DFT results

Ag2CO3 in P21/m, at 7.5 GPa | DFT-LDA | volume: 10.7 Å3/atom [experimental value: Ag2CO3 (P21/m) at ambient pressure: volume 12.57 Å³/atom (diffraction)]
Ni2Cu2Al in I4/mmm, -2% biaxial strain in the (001) plane | EAM (force field) (remark: without LO-TO splitting) | highest Γ-point phonon frequency: 283 cm^-1
B1 calcia, (111)-plane biaxial strain: -1% | DD-RSH-CAM | calculated energy gap: 6.96 eV [experimental value: unstrained CaO (Fm-3m): band gap 6.9 eV (direct, optical)]
germanium(II) sulfide (GeS) in #166 | HSE | calculated energy gap: 0.44 eV [experimental value: GeS (orthorhombic, Pnma): band gap 1.8 eV]
In5N4P in #160, at p = 20 GPa | r2SCAN+SOC | N(E) within ~0.2 eV of E_F: 0.058 states/eV per atom
BaZnGa in C2/m | PET-OMat-S (machine-learned potential) (remark: without LO-TO splitting) | highest Γ-point phonon frequency: 154 cm^-1
HfCuGaAl in #47 | r²SCAN | volume: 15.7 Å3/atom
RbAuI2 in #194 | GGA-PBEsol | bulk elastic modulus: 7 GPa
SrZn2As2 in I4/mmm | HSE | heat of formation: -0.72 eV per atom
beta-mercuric sulfide in #216, -0.5% axial strain in the [001] direction | PET-MAD-S 1.6+D3(BJ) (machine-learned potential) | lowest q = 0 optical phonon frequency ν_opt (minus sign if imaginary): 156.3 cm^-1
beryllium telluride (BeTe) in #136 | GGA-PBEsol | heat of formation: -0.28 eV per atom
RbKAu2C4 in #115 | GGA-PBEsol | electron effective mass: 0.29 m₀
Mg2Ga in #189 | TPSS (remark: doubtful: it includes the strain energy of another functional's geometry) | heat of formation: -0.16 eV per atom [experimental value: Mg2Ga (P-62c): formation enthalpy -35.1 kJ/mol (referred to solid Mg and solid Ga)]
CaSnF6 in #149 | optB88-vdW | calculated energy gap: 5.78 eV
LaScO4 in Cm | MACE-MPA-0+D3(BJ) (machine-learned potential) | volume: 13.0 Å3/atom
NaCl-type hafnium monocarbide | revTPSS | N(E) within ~0.2 eV of E_F: 0.141 states/eV per atom